Compound  Space group  Case  Method  Remark  Result  experiment
tetragonal FeTa3W2  P4/mmm, #123  osmium substituting for iron, 1 in 4  PET-OMat-S (machine-learned potential)  -  substitution energy -0.78 eV  -
monoclinic BeS2Zn(11-20) slab  Cm, #8  3.6 Å film  WC  doubtful: it includes the strain energy of another functional's geometry  surface energy 0.57 J/m2  -
cubic InMn4Zr  F-43m, #216  scandium substituting for zirconium, 1 in 4  r²SCAN+rVV10  -  density of states within about 0.4 eV of the Fermi level 0.643 states/eV per atom; spin polarisation near the Fermi level -11.86 %; net spin moment of the cell 52.96 μB; largest spin moment on one atom 3.681 μB  -
rhombohedral Ga4Mn3(0001) slab  R-3m, #166  13.0 Å film  DFT (PBEsol)  -  net magnetic moment 1.04 μB/atom  -
monoclinic Ni7Pd3  C2/m, #12  -  PET-OMat-S (machine-learned potential)  -  formation energy 0.03 eV/atom  -
trigonal Ba3MoO9Ti2  P-3m1, #164  neutral oxygen monovacancy (next to 1 Mo and 1 Ti), 30-atom cell, from the pure elements  DFT (PBEsol)  -  formation energy 5.82 eV  -
alpha-O2Pb  -  aluminum substituting for lead, 1 in 8  DFT (r2SCAN)  -  lattice constant a 4.870 Å; lattice constant b 5.967 Å; lattice constant c 5.429 Å; mean distance from the doped site to its 6 nearest neighbours 1.945 Å; change in volume per atom -4.184 %  -
B1 HK  -  -  r²SCAN+D3(BJ)  -  volume 21.8 Å³/atom  volume = 23.15 Å³/atom (diffraction)
rhombohedral B2BaO6V  R-3, #148  zinc substituting for boron, 1 in 8  DFT (r2SCAN)  -  lattice constant a 4.993 Å; lattice constant c 16.99 Å; mean distance from the doped site to its 3 nearest neighbours 1.957 Å; change in volume per atom 3.759 %  -
monoclinic HfMoSb4(010) slab  Cm, #8  7.2 Å film  PET-MAD-S 1.6 (machine-learned potential)  -  surface energy 1.24 J/m2  -
W2TiSiC4  P3m1  (11-20) surface, 6.4 Å film  optPBE-vdW  doubtful: the cells may differ in a second way, such as a distortion that only some of them made, so their differences needn't come from the stated change  work function 4.72 eV  -
Cs2RbAsF6  Fm-3m  -  PET-MAD-S 1.6+D3(BJ) (machine-learned potential)  -  formation energy -2.73 eV/atom  -